First-principles data

MAX-phase Hf<sub>2</sub>SnN by r2SCAN → calculated band-gap energy 0.00 eV
AgAlS<sub>2</sub> in No. 166 by r2SCAN+rVV10 → calculated band-gap energy 1.34 eV [lab value: AgAlS2 (chalcopyrite, I-42d): band gap 3.13 eV]
Cs<sub>2</sub>O in No. 225 by r2SCAN → calculated band-gap energy 2.05 eV [lab value: Cs2O (R-3m): band gap 2.0 eV (approximate)]
BaAgP in P-6m2 by PBEsol → calculated band-gap energy 0.06 eV
Ca2MnGaO5 in Ima2 by r2SCAN+U → calculated band-gap energy 0.00 eV
Sr2YTaO6 in P21/c by HSE06 → calculated band-gap energy 5.50 eV [lab value: optical gap 4.7 eV (at room temperature, from the onset of optical absorption)]
NaScSe<sub>2</sub> in No. 166 by DD-r2SCANH with spin-orbit coupling → calculated band-gap energy 2.45 eV
CaHSI in No. 186 by DD-RSH-CAM with spin-orbit coupling → calculated band-gap energy 5.77 eV
KCaCl<sub>3</sub> in No. 148 by DD-r2SCANH → calculated band-gap energy 9.21 eV
LiOH in Imm2 by HSE06 → calculated band-gap energy 6.99 eV
LiNbN<sub>2</sub> in No. 43 by HSE06 → calculated band-gap energy 1.15 eV
PbAu<sub>2</sub>SeS in No. 19 by HSE06 → calculated band-gap energy 1.48 eV
HfTi2O6 in C2/m by r2SCANh → calculated band-gap energy 3.80 eV
HfSnSe<sub>2</sub>S in No. 31 by HSE06+D3 → calculated band-gap energy 1.20 eV
ZrCoAs in Pnma by r2SCAN → calculated band-gap energy 0.00 eV
K<sub>3</sub>NbO<sub>4</sub> in No. 121 by HSE06 → calculated band-gap energy 5.10 eV
ScRhTe in F-43m by HSE06 → calculated band-gap energy 1.00 eV
CdHfN2 in P3m1 by DD-r2SCANH with spin-orbit coupling → calculated band-gap energy 2.19 eV
ordered Ga<sub>0.6</sub>Al<sub>0.4</sub>As in No. 5 by HSE06 → calculated band-gap energy 1.97 eV [lab value: Ga0.6Al0.4As (alloy, F-43m): band gap 1.92 eV (film, 296 K, band-edge photoluminescence peak energy, composition by AES)]
Li<sub>2</sub>MgTiO<sub>4</sub> in No. 7 by r2SCAN → calculated band-gap energy 5.53 eV
CsLuHf<sub>2</sub>O<sub>6</sub> in No. 164 by HSE06 → calculated band-gap energy 4.19 eV
La<sub>4</sub>Sb<sub>3</sub> in No. 220 by r2SCAN → calculated band-gap energy 0.00 eV [lab value: band gap 0 eV (anti-Th3P4 type, a metal, no gap)]
MnMoCl6 in R-3 by r2SCAN+rVV10 → calculated band-gap energy 0.00 eV
ReCoP in No. 62 by r2SCAN+rVV10 → calculated band-gap energy 0.00 eV